DFT results

[DFT (r2SCAN)] Co5 Mo1 in Cmmm: DOS near EF (about ±0.2 eV) = 0.926 states/eV per atom, spin polarization near EF = -40.03 %, maximum atom-resolved spin moment = 1.634 Bohr magnetons
[DFT (r2SCAN)] Co2PtNi4 in Imm2: DOS near EF (about ±0.2 eV) = 0.930 states/eV per atom, spin polarization near EF = -68.17 %, maximum atom-resolved spin moment = 2.071 Bohr magnetons
[DFT (r2SCAN)] Ag1 Al1 Cu1 in Imma, same cell size and shape as PtCuAl: DOS near EF (about ±0.2 eV) = 0.202 states/eV per atom
[hybrid DFT (HSE06)] L21 Co₂FeAl, +2.4% (110) biaxial strain, out-of-plane dimension fixed: DOS near EF (about ±0.2 eV) = 0.464 states/eV per atom, spin polarization near EF = -40.97 %, maximum atom-resolved spin moment = 3.184 Bohr magnetons; vs experiment: CoFe0.5Al0.5 (Pm-3m): ordered moment = 2.68 μB (film, 10 nm, for Fe, 300 K, XMCD sum rules)
[DFT (r2SCAN)] GaBi in I4/m, at 1 GPa (remark: doubtful): DOS near EF (about ±0.2 eV) = 0.459 states/eV per atom
[optPBE-vdW] Ti2AuNiCu2In2 in P-4m2: DOS near EF (about ±0.2 eV) = 0.356 states/eV per atom
[DFT (r2SCAN)] Y3PdZn2 in P4/mmm, -1.2% uniaxial strain along [001]: DOS near EF (about ±0.2 eV) = 0.613 states/eV per atom, strain-induced change in total energy = 0.818 meV/atom, longitudinal stress in uniaxial tension (+) or compression (−) = -0.855 GPa
[DFT-PBEsol] Cr1 Se1 in P6₃/mmc: DOS near EF (about ±0.2 eV) = 0.760 states/eV per atom, spin polarization near EF = 42.78 %, maximum atom-resolved spin moment = 3.158 Bohr magnetons, E_MAE (easy axis > 0) = -0.082 meV/atom, uniaxial magnetocrystalline anisotropy constant Ku (positive for easy axis) = -0.767 MJ/m³, mL (most magnetic element) = -0.006 Bohr magnetons; vs experiment: ordered moment = 2.9 μB (powder, for Cr, in the basal plane, neutron diffraction)
[DFT (r2SCAN)] Fe3 Mn1 Ni3 Pt1 in Cm, [010]–[001] shear strain: +2.4% (remark: not the ground state): DOS near EF (about ±0.2 eV) = 0.872 states/eV per atom, spin polarization near EF = -66.14 %, maximum atom-resolved spin moment = 3.707 Bohr magnetons
[revTPSS] TaNi3 in Pmmn: DOS near EF (about ±0.2 eV) = 0.618 states/eV per atom
[DFT (LDA)] As1 Ga2 In3 Sb4 in R3m, (0001) biaxial strain, ε = +1%: DOS near EF (about ±0.2 eV) = 0.051 states/eV per atom
[hybrid DFT (HSE06)] Ir6 Ti1 V1 in P6̄m2, under 10 GPa pressure: DOS near EF (about ±0.2 eV) = 0.326 states/eV per atom
[DFT (r2SCAN)] Pd3 S1 Se4 Te1 in P3m1: DOS near EF (about ±0.2 eV) = 0.414 states/eV per atom
[DFT-PBEsol] BaRu2SiP in I4mm, -2% uniaxial strain along [001]: DOS near EF (about ±0.2 eV) = 0.386 states/eV per atom, strain-induced change in total energy = 1.420 meV/atom, longitudinal stress in uniaxial tension (+) or compression (−) = -1.266 GPa
[r2SCAN-L] Rh2 Sc1 Te2 Yb1 in P4̄m2, +1% (001) biaxial strain, out-of-plane dimension fixed: DOS near EF (about ±0.2 eV) = 0.587 states/eV per atom, strain-induced change in total energy = 2.638 meV/atom, mean in-plane stress σ∥ (positive = tensile) = 2.097 GPa
[r2SCAN+rVV10] S3 Se1 Sn2 Te2 V1 in Cm, same cell size and shape as TaSn₂S₃Te₂Se (remark: doubtful): DOS near EF (about ±0.2 eV) = 0.400 states/eV per atom
[rMS-RPBEl] BaHg2Bi4 in Cmmm (remark: doubtful): DOS near EF (about ±0.2 eV) = 0.460 states/eV per atom
[DFT-PBEsol] Fe6 Ir1 Nb1 in P4/mmm: DOS near EF (about ±0.2 eV) = 0.827 states/eV per atom, spin polarization near EF = -8.18 %, maximum atom-resolved spin moment = 2.590 Bohr magnetons, mL (most magnetic element) = 0.070 Bohr magnetons
[hybrid DFT (HSE06)] Mn₂AlB₂ MAB phase in Cmmm, (100) biaxial strain, ε = -2.4%: DOS near EF (about ±0.2 eV) = 0.098 states/eV per atom, spin polarization near EF = 98.71 %, maximum atom-resolved spin moment = 0.608 Bohr magnetons, strain-induced change in total energy = 18.95 meV/atom, mean in-plane stress σ∥ (positive = tensile) = -14.97 GPa; vs experiment: unstrained Mn2AlB2 (Cmmm): ordered moment = 0.71 μB (for Mn, 1.6 K, neutron powder diffraction)
[DFT-PBEsol] TaCuGa2 in P4/mmm: DOS near EF (about ±0.2 eV) = 0.227 states/eV per atom, mean Fermi velocity ⟨vF⟩ = 7.396 10⁵ m/s, polycrystalline shear modulus in the Voigt-Reuss-Hill approximation = 81.82 GPa, Hill-averaged Young's modulus = 210.1 GPa, elastic stiffness c11 = 248.4 GPa, elastic stiffness c12 = 118.6 GPa
[MGGAC] mitrofanovite Pt₃Te₄ in R3̄m, under 1 GPa pressure: DOS near EF (about ±0.2 eV) = 0.301 states/eV per atom
[r2SCAN+D3(BJ)] Cd4SnSe5 in I4/mmm, +1.5% uniaxial strain along [110]: DOS near EF (about ±0.2 eV) = 0.118 states/eV per atom
[DFT (LDA)] In1 Mg1 Rb1 Te2 in Cmme, same cell size and shape as RbMgAuTe₂: DOS near EF (about ±0.2 eV) = 0.457 states/eV per atom
[DFT (r2SCAN)] TiMoIr2Co4 in Cmmm: DOS near EF (about ±0.2 eV) = 0.589 states/eV per atom
[DFT (LDA)] Ga1 Sb1 Se1 Te2 in R3m, under 4 GPa pressure: DOS near EF (about ±0.2 eV) = 0.241 states/eV per atom
[HSE12s+SOC] Ga1 Ni5 P1 in P4/mmm: DOS near EF (about ±0.2 eV) = 0.101 states/eV per atom
[DFT-PBEsol] Cu1 Si1 Y1 in P4/nmm, under 1.5 GPa pressure: DOS near EF (about ±0.2 eV) = 0.384 states/eV per atom
[TM] Al1 Fe1 Ru2 in Fm3̄m, (110) biaxial strain, ε = +0.8% (remark: not the ground state): DOS near EF (about ±0.2 eV) = 0.665 states/eV per atom, mean Fermi velocity ⟨vF⟩ = 3.188 10⁵ m/s, spin polarization near EF = 72.63 %, maximum atom-resolved spin moment = 2.692 Bohr magnetons
[WC] simple cubic BaBiO₃, under 4 GPa pressure: DOS near EF (about ±0.2 eV) = 0.162 states/eV per atom
[DFT (r2SCAN)] W in Pm3̄n: DOS near EF (about ±0.2 eV) = 0.285 states/eV per atom
[optPBE-vdW] Mo5 Ta1 Ti1 W1 in I4mm: DOS near EF (about ±0.2 eV) = 0.566 states/eV per atom
[DFT-PBEsol] B1 Fe1 in P6̄m2: DOS near EF (about ±0.2 eV) = 0.435 states/eV per atom, mean Fermi velocity ⟨vF⟩ = 3.657 10⁵ m/s